Calculated properties

compound  space group  case  expt.  method  result
Sr2TiNbO6  P4/mmm, no. 123  -1.6% biaxial strain in the (110) plane  -  MACE-MPA-0 (machine-learned potential)  energy difference ΔE with respect to the unstrained lattice 6.635 meV/atom; mean in-plane stress (negative in compression) -5.268 GPa
Sr2ZrNbO6  P4/mmm, no. 123  -  -  MACE-MPA-0 (machine-learned potential)  mean atomic volume 14.2 A^3/atom
LiAuTa2O6  R3  on the lattice of LiAgTa2O6  -  GGA-PBEsol  nearest-neighbor distance averaged over all atoms 1.994 angstrom; mean bond length between the Au site and its 3 nearest neighbours 2.263 angstrom
ordered Al0.5Ga0.5P  P4/mmm, no. 123  -  -  r²SCAN  mean atomic volume 16.5 A^3/atom
ordered Hf0.4Zr0.6N  R-3m, no. 166  +1% uniaxial strain along [010], other dimensions held  -  GGA-PBE  calculated band-gap energy 0.00 eV
TiVN2  Pmm2, no. 25  -1% biaxial strain in the (010) plane  -  r²SCAN  electronic density of states near the Fermi level (within about 0.2 eV) 0.727 states/eV per atom; average electron speed at the Fermi level 2.268 10⁵ m/s; energy difference ΔE with respect to the unstrained lattice 4.440 meV/atom; mean in-plane stress (negative in compression) -7.563 GPa
diamond cubic Si  Fd-3m  -  volume 20.02 Å³/atom (diffraction)  r²SCAN  mean atomic volume 20.2 A^3/atom
WReO6  P4/mmm, no. 123  -3% biaxial strain in the (110) plane  -  WC  mean atomic volume 13.1 A^3/atom